Computed values

## InAsSSe2 (P3m1)
r²SCAN results
electron effective mass m*: 0.21 mₑ

## SnFBr (P2_1/m)
HSE results
electron effective mass m*: 0.29 mₑ

## chalcopyrite cadmium germanium arsenide
GGA-PBEsol results
unit-cell edge length a: 5.950 Å
c-axis lattice parameter: 11.32 Å
density ρ: 5.548 g/cm^3
⟨dNN⟩: 2.494 Å
experimental value: a = 5.943, c = 11.217 Å (chalcopyrite, 298 K), density 5.612 g/cm³ (chalcopyrite, 298 K, X-ray)

## ordered Mg0.25Zn0.75Se (P-43m)
GW (G0W0 from HSE06) results
calculated energy band gap: 3.18 eV

## BaMgNi5P2 (P4/mmm), -0.5% uniaxial strain along [110]
r²SCAN results
avg. transverse strain εT: 0.242 %

## Au9ZnGa2 (P4/mmm)
PET-OMat-S (machine-learned potential) results
volume: 17.6 Å3/atom

## ordered Ba0.25Sr0.75HfO3 (Amm2)
r²SCAN results
density ρ: 7.853 g/cm^3
⟨dNN⟩: 2.189 Å
unit-cell edge length a: 8.183 Å
unit cell dimension b: 8.172 Å
c-axis lattice parameter: 8.260 Å
⟨dNN⟩ (Hf site, 6-fold coordination): 2.074 Å

## H6NiO3F3 (R3m)
HSE03 results
magnetization M: 0.08 μB per atom

## Pt2Si3 (P63/mmc)
r²SCAN results
calculated energy band gap: 0.00 eV

## K2NiH4 (I4/mmm), on the lattice of Rb2NiH4
GGA-PBEsol results
calculated min. direct gap: 1.266 eV

## ordered CoGa0.8Al0.2 (P4/mmm), +1.5% uniaxial strain along [110]
PET-OMat-S (machine-learned potential) results
volume: 12.0 Å3/atom

## In3ScO6 (R-3), +1.8% shear strain between [11-20] and [0001]
HSE results
calculated min. direct gap: 3.642 eV

## W2CoNiAl4 (P4mm)
PET-OMat-S (machine-learned potential) results
volume: 13.7 Å3/atom

## ordered Mg0.75Cd0.25O (Cmmm)
r2SCAN+rVV10 results
formation energy per atom: -2.52 eV/atom

## InGa2BN4 (P-4m2)
GGA-PBEsol results
volume: 10.7 Å3/atom

## WV2S4Se2 (P-6m2)
r2SCAN+D3(BJ) results
magnetization M: 0.21 μB per atom

## Ge2SiN4 (I-42d)
GGA-PBEsol results
median energy of optical transitions: 8.440 eV

## VAs (I41md)
r2SCAN+rVV10 results
optical reflectivity at a wavelength of 589 nm: 48.19 %
refractive index at a wavelength of 589 nm: 3.561
extinction coefficient k at 589 nm: 2.586
refractive index at a wavelength of 193 nm: 1.718
extinction coefficient k at 193 nm: 2.961

## C4H10N2O4 (P2_12_12_1)
HSE06+D3(BJ) results
remark: without LO-TO splitting
highest optical phonon frequency at Γ: 3641 cm^-1

## Zn5SnSe4Te2 (Pmm2)
PET-MAD-S 1.6 (machine-learned potential) results
formation energy per atom: -0.20 eV/atom

## TiNbSi4 (F222), -3.6% uniaxial strain along [010]
GGA-PBEsol results
density of states N(E) averaged over approximately EF ± 0.2 eV: 0.259 states/eV per atom
strain energy: 21.19 meV/atom
uniaxial normal stress (compression negative): -13.72 GPa

## KSnSb (P6_3mc)
r²SCAN results
formation energy per atom: -0.43 eV/atom

## ordered Cd0.8Hg0.2Se0.4Te0.6 (R3m), at 4 GPa
HSE results
calculated min. direct gap: 0.891 eV

## FeCoSn4 (I422)
optB86b-vdW results
magnetization M: 0.13 μB per atom

## α-Sn (Fd-3m)
GFN1-xTB (tight binding) results
VRH shear modulus G: 17.07 GPa
modulus of elasticity (Hill average): 46.70 GPa
C11: 74.56 GPa
C12: 50.91 GPa
C44: 21.84 GPa
Hill-averaged Poisson ratio: 0.368
experimental value: C11 69 GPa (inelastic neutron scattering), C12 29.3 GPa (gray tin), C44 36.2 GPa (semiconducting form); Sn (I41/amd): Young's modulus 50 GPa; Sn (tetragonal, I41/amd): Poisson's ratio 0.33 (298 K); Sn (β-Sn (white), I41/amd): shear modulus 19.9 GPa

## HfPdSi (Pnma), +3% biaxial strain in the (001) plane, other dimensions held
r²SCAN results
⟨dNN⟩: 2.604 Å
shortest Pd–neighbor distance in the first coordination shell: 2.513 Å
longest center-to-vertex distance in the Pd coordination polyhedron: 3.169 Å

## UFe2Ge2 (I4/mmm)
LDA results
magnetization M: 0.09 μB per atom

## CaGe2P2 (R-3m), -1.6% biaxial strain in the (0001) plane
PET-MAD-S 1.6 (machine-learned potential) results
volume: 20.2 Å3/atom

## TiPt2Se4Te2 (Cm)
BEEF-vdW results
density of states N(E) averaged over approximately EF ± 0.2 eV: 0.292 states/eV per atom

## Ca4Ir2RuPtN4 (Fmmm)
r²SCAN results
density of states N(E) averaged over approximately EF ± 0.4 eV: 0.287 states/eV per atom

## Mn2Fe3Co2 (Cm), +3.6% shear strain between [010] and [001]
HSE results
calculated energy band gap: 0.00 eV

## Ag2FeCuSb2O8 (P-4)
HSE results
remark: doubtful: it relaxed to a cell whose proportions differ from the given one's by over 8%
calculated energy band gap: 0.61 eV